Volume: theory against experiment

K2CuNbS4 (Fddd). Calculations give 25.49 Å³/atom with DFT (PBEsol), 27.26 Å³/atom with HSE06 hybrid DFT and 27.5 Å³/atom with DFT (PBE). Experiment gives 26.50 Å³/atom (diffraction).

TbB4 (P4/mbm). Calculations give 10.1 Å³/atom with HSE06 hybrid DFT, 10.17 Å³/atom with r2SCAN meta-GGA and 10 Å³/atom with DFT (PBEsol). Experiment gives 10.22 Å³/atom (diffraction) and 10.25 Å³/atom (diffraction).

Y2NCl3 (C2/m). Calculations give 25.14 Å³/atom with DFT (PBE). In the lab it is 21.86 Å³/atom (diffraction).

C14H6Dy2K2O18 (P-1). Calculations give 11.36 Å³/atom with r2SCAN+rVV10. Measurements give 11.81 Å³/atom (293 K, diffraction).

Ba3SiO5 (I4/mcm). Calculations give 16.66 Å³/atom with HSE06 hybrid DFT, 16.98 Å³/atom with rigid-ion Morse (force field) and 17.22 Å³/atom with DFT (PBE). Experiment gives 16.62 Å³/atom (diffraction).

C16H24Cl4CuN2 (C2). Calculations give 10.44 Å³/atom with r2SCAN+rVV10, 10.78 Å³/atom with HSE06+D3 and 10.56 Å³/atom with rVV10. Experiment gives 11.25 Å³/atom (293 K, diffraction) and 11.23 Å³/atom (293 K, diffraction).

CaB2O4(II). Calculations give 10.34 Å³/atom with r2SCAN meta-GGA and 10.37 Å³/atom with HSE06 hybrid DFT. Experiment gives 10.35 Å³/atom (diffraction).

La5B2N6 (C2/m). Calculations give 15.65 Å³/atom with DFT (PBE), 15.58 Å³/atom with r2SCAN meta-GGA and 15.44 Å³/atom with r2SCAN+rVV10. Measurements give 15.60 Å³/atom (diffraction).

LaCu4P3 (P4/nmm). Calculations give 15.37 Å³/atom with r2SCAN meta-GGA. In the lab it is 15.40 Å³/atom (90 K, diffraction).

trigonal Cs3Sb2Br9. Calculations give 38.58 Å³/atom with r2SCAN meta-GGA, 36.77 Å³/atom with DFT (PBEsol) and 40.09 Å³/atom with HSE06 hybrid DFT. Measurements give 37.80 Å³/atom (diffraction).

S phase (MgCuAl2). Calculations give 16.67 Å³/atom with DFT (PBE), 16.2 Å³/atom with DFT (PBEsol) and 16.51 Å³/atom with PET-OMat-S (machine-learned potential). In the lab it is 16.55 Å³/atom (diffraction).

C20H18N4 (P-1). Calculations give 9.284 Å³/atom with r2SCAN+D3(BJ), 8.532 Å³/atom with DFT-LDA and 10.42 Å³/atom with BEEF-vdW. In the lab it is 9.66 Å³/atom (110 K, diffraction) and 9.88 Å³/atom (296 K, diffraction).